Simulation summary

[r²SCAN+SOC] HgZnSe2 (P3m1), Cd_Zn defect (site 4 of 4), substituted fraction x = 1/12 (remark: doubtful: it includes the strain energy of another functional's geometry): ΔE_sub = 0.1 eV
[rev-vdW-DF2] SrPtGa3 (100) surface (Cmcm), 12.6 Å thick (remark: doubtful: it includes the strain energy of another functional's geometry): γ_surf = 1.3 J m⁻²
[DFT (r2SCAN)] La2Ir3Ni (R-3m): average DOS within approximately ±0.4 eV of the Fermi level = 0.645 states/eV per atom
[SG4] Pb3S2Se (010) surface (Immm), 12.0 Å thick: theoretical band-gap energy = 1.2 eV
[DFT (r2SCAN)] KB3H8 (Cmcm) (remark: doubtful): cell parameter a = 7.198 Å [measured: a = 7.426, b = 8.081, c = 8.196 Å (298 K, diffraction, on the paper's own axes)]
[optB88-vdW] HfB (001) surface (Cmcm), 11.2 Å thick: average DOS within approximately ±0.2 eV of the Fermi level = 0.583 states/eV per atom
[AM05] Hf2TiNbSi8 (C222), Ta_Hf defect, substituted fraction x = 1/8: average DOS within approximately ±0.4 eV of the Fermi level = 0.265 states/eV per atom
[DFT-PBEsol] Sc2In2GaN5 (110) surface (C2/m), 12.1 Å thick: theoretical band-gap energy = 0.8 eV
[PET-OMAD-S (machine-learned potential)] LaAg3Al (100) surface (I4mm), 8.6 Å thick: γ_surf = 1.0 J m⁻²
[HSEsol] SnSSe (C2/m): theoretical direct band gap = 1.660 eV
[DFT (r2SCAN)] YPd2Ga (Pnma), (001) surface, 8.3 Å film: average DOS within approximately ±0.2 eV of the Fermi level = 0.490 states/eV per atom
[DFT (r2SCAN)] FeSeO4 (Pmn21) (remark: not the ground state): V/N = 12 A^3/atom